Simulation summary

When FeLiRb2F6 (P-3m1, no. 164) is calculated with HSEsol, the maximum site-projected spin moment is 4.309 μ_B. We ran PBE+U on Rb5Fe2CrO6 (I-42d) and found that its maximum site-projected spin moment is 3.650 μ_B. When O3-NaCrO2 (R-3m) is calculated with rSCAN, the maximum site-projected spin moment is 2.903 μ_B. When β-manganese pyrovanadate (C2/m, no. 12) (under biaxial strain of +1% in the (100) plane) is calculated with B3LYP, the maximum site-projected spin moment is 4.433 μ_B. As measured, unstrained Mn2V2O7 (alpha, triclinic, P-1) has an ordered moment of 5.19 μB (single crystal, for Mn, 4 K, single-crystal neutron diffraction refinement).